First-principles data

Within PBEsol, post-perovskite CaIrO3 (remark: doubtful: it includes the strain energy of another functional's geometry) is found to have a formation energy of -1.8 eV per atom.
When CoSi (P213) is measured, the formation enthalpy is -24 kcal/mol (FeSi type). Within PW91, B20 CoSi (space group P213) (remark: doubtful: it includes the strain energy of another functional's geometry) is found to have a formation energy of -0.5 eV per atom.
When CuGaSe2 (I-42d) is measured, the formation enthalpy is -316.6 kJ/mol. Within PW91, chalcopyrite CuGaSe2 (remark: doubtful: it includes the strain energy of another functional's geometry) is found to have a formation energy of -0.4 eV per atom.
Experimentally, PbSe (Fm-3m) has a formation enthalpy of -102.9 kJ/mol (298 K). Within r2SCAN, rock-salt PbSe (space group Fm-3m) is found to have a formation energy of -0.7 eV per atom.
ScGaYAlN4 (space group Pm) was studied in LDA, where its formation energy equals -1.5 eV per atom.
Hf2Sn2S3Te5 (space group Pm) was studied in r2SCAN+D3(BJ), where its formation energy equals -0.7 eV per atom.
KNa3Se2 (space group C2/m) was studied in PBE+D3 (remark: doubtful: it includes the strain energy of another functional's geometry), where its formation energy equals -1.0 eV per atom.
Lu4SO5 (space group C2) was studied in PBEsol, where its formation energy equals -3.2 eV per atom.
In the lab, AlP (F-43m) shows a formation enthalpy of -160 kJ/mol (298 K, thermochemical tables). zinc-blende AlP (space group F-43m) was studied in PBEsol, where its formation energy equals -0.6 eV per atom.
Pd6Si2Ge (space group P-6) was studied in PBEsol, where its formation energy equals -0.7 eV per atom.
Within LDA, In4As2NSb (space group Pm) is found to have a formation energy of -0.1 eV per atom.
Within LDA, Sc3AlInN5 (space group Imm2) (remark: doubtful: it includes the strain energy of another functional's geometry) is found to have a formation energy of -1.7 eV per atom.
Within PBE+D3, K3Cl2Br (space group Immm) (remark: doubtful: it includes the strain energy of another functional's geometry) is found to have a formation energy of -2.1 eV per atom.
Within LDA, InP3O9 (space group Cc) (remark: doubtful: it includes the strain energy of another functional's geometry) is found to have a formation energy of -2.3 eV per atom.
Cd2HgSe3 (space group P3m1) was studied in PBEsol, where its formation energy equals -0.4 eV per atom.
CaPbHf2O6 (space group Pmm2) was studied in PBEsol (remark: doubtful), where its formation energy equals -2.9 eV per atom.
thortveitite-type In2Si2O7 was studied in optB88-vdW, where its formation energy equals -2.3 eV per atom.
Within PBEsol, cubic Cs3AlF6 (space group Fm-3m) is found to have a formation energy of -3.2 eV per atom.
Within PBEsol, HfMoZrTiO8 (space group P2) is found to have a formation energy of -3.0 eV per atom.
GeC3Si12 (space group R3) was studied in PET-MAD-S 1.6 (machine-learned potential), where its formation energy equals 0.4 eV per atom.
Within optB88-vdW, zincblende SiGe (remark: doubtful: it includes the strain energy of another functional's geometry) is found to have a formation energy of 0.0 eV per atom.
An atomically thin sheet of BiInSe3 (space group C2/m) (1 layer) was studied in PBE+D3(BJ), where its formation energy equals -0.4 eV per atom.
Within r2SCAN, Ti3CN2 (space group Immm) (remark: doubtful: it includes the strain energy of another functional's geometry) is found to have a formation energy of -1.7 eV per atom.
Within r2SCAN+D3(BJ), an atomically thin sheet of Bi2Sb2SeTe5 (space group C2/m) (1 layer) is found to have a formation energy of -0.2 eV per atom.